O3-KCrS₂, double counting: following, kelvin: 600 by r2SCAN+DMFT at 600 K, paramagnetic => DMFT-calculated electronic gap of the paramagnet 1.9 eV, largest long-lived local moment along one axis in paramagnetic DMFT 3.10 μB, largest DMFT instantaneous on-site magnetic moment (z component) 3.29 μB
KNa₂FeO₃ [No. 62] by r2SCAN+U => volume 14.7 A^3/atom; vs experiment: volume 14.69 Å³/atom (diffraction)
cotunnite-type SrH₂ [No. 62] by HSE06 => calculated bandgap energy 4.16 eV
ordered Hf₀.₂₅Ti₀.₇₅ [No. 191], spin polarisation off by r2SCAN => volume 18.4 A^3/atom
Li2BeI4 [I-42m], (101) surface by r2SCAN+rVV10 => ionization potential (IP) 6.62 eV
(100)-oriented rock-salt CeN surface by LDA => surface energy per unit area 1.22 J/m^2
Mg₂GeSiN₄ [No. 31] by HSE06 => calculated minimum direct energy gap 4.00 eV, ρ 3.85 g cm⁻³, energy relative to the most stable decomposition products 54 meV/atom
RbAlP [P-3m1] by r2SCAN => calculated bandgap energy 0.00 eV